GaBP2 (R3m) / PBE+D3 / computed bandgap 0.44 eV
ScGaAs2 (P3m1) / HSE06 / computed bandgap 1.39 eV
BC8 carbon / PBE0 / computed bandgap 4.52 eV [lab value: C (phase not stated): band gap 5.5 eV (293 K, insulating carbon)]
stannous sulfate (Pnma), 6 GPa / HSE06@PBE / computed bandgap 4.69 eV
HfPbO4 (Cmmm) / HSE06@PBE / computed bandgap 2.25 eV
InN (F-43m) / HSE06 / computed bandgap 0.52 eV [lab value: band gap 0.61 eV (zincblende, direct)]
ScSn3As4 (Pm-3m) / WC / computed bandgap 0.00 eV
HfRhGe (P-62m), ε_biax = -3% in the (0001) plane / SCAN / computed bandgap 0.00 eV
B1 cesium iodide / GW (G0W0 from PBE) / computed bandgap 6.02 eV [lab value: CsI (Pm-3m): band gap 6.2 eV]
ordered Al0.75In0.25N (P63mc), ε_biax = +2% in the (0001) plane / HSE06@PBE / computed bandgap 3.68 eV
germanium difluoride (P212121), [001] axis strained uniaxially by +1.5% / HSE06@PBE / computed bandgap 5.17 eV
In3PSb2 (P3m1) / LDA / computed bandgap 0.00 eV
Ti2RuFe (P4/mmm) / GGA-PBEsol / computed bandgap 0.00 eV
PtPdGeSi (Pmn21) / LAK / computed bandgap 0.00 eV
PtNi2GeSi2 (Pmm2), 4 GPa / r²SCAN / computed bandgap 0.00 eV
GeSi3C3Sn (P3m1), at 4.5 GPa / GFN1-xTB (tight binding) / computed bandgap 0.00 eV
rock-salt strontium selenide (Fm-3m), [001] axis strained uniaxially by +1.2% / GW (G0W0 from PBE) / computed bandgap 3.48 eV [lab value: unstrained SrSe (Fm-3m): band gap 3.81 eV (single crystal, optical spectra)]
HfRu2IrO8 (Pmmm), ε_biax = +4.5% in the (100) plane / GGA-PBEsol / computed bandgap 0.00 eV
W2SSeTe2 (P3m1) / HSE06@PBE / computed bandgap 1.08 eV
ScLuTa2O8 (P2), [001] axis strained uniaxially by +3% / GGA-PBEsol / computed bandgap 3.84 eV
SiI4 (P-43m) / HSE06 / computed bandgap 2.80 eV
ε-dititanium nitride, ε_biax = -1.6% in the (001) plane / GGA-PBE / computed bandgap 0.00 eV
VHfCN (R3m), -1% biaxial strain in the (0001) plane / WC / computed bandgap 0.00 eV
cesium arsenide (Fm-3m), 2 GPa / r²SCAN+D3(BJ)-ATM / computed bandgap 1.06 eV
InGa3Al2N6 (P3m1) / GGA-PBE / computed bandgap 0.90 eV
cubic perovskite LAO, ε_biax = -2% in the (111) plane / GW (G0W0 from PBEsol) / computed bandgap 4.87 eV [lab value: unstrained LaAlO3 (perovskite): band gap 5.6 eV (d-state bandgap)]
La2CdGeO6 (P4/mmm) / GGA-PBEsol / computed bandgap 0.00 eV
TiNb2TaC4 (P2/m), -0.8% biaxial strain in the (010) plane / optB86b-vdW / computed bandgap 0.00 eV
RuNiSi4 (R-3m), 1.5 GPa / GGA-PBEsol / computed bandgap 0.00 eV
B1 yttrium nitride / GGA-PBEsol (remark: doubtful: the gap is so narrow that the bands may be crossed or inverted) / computed bandgap 0.07 eV [lab value: band gap 1.5 eV]
LaPd5 (P6/mmm), at the lattice parameters of LaCo5 / GGA-PBE / computed bandgap 0.00 eV
Heusler MnPd2Ge (Fm-3m) / LDA / computed bandgap 0.00 eV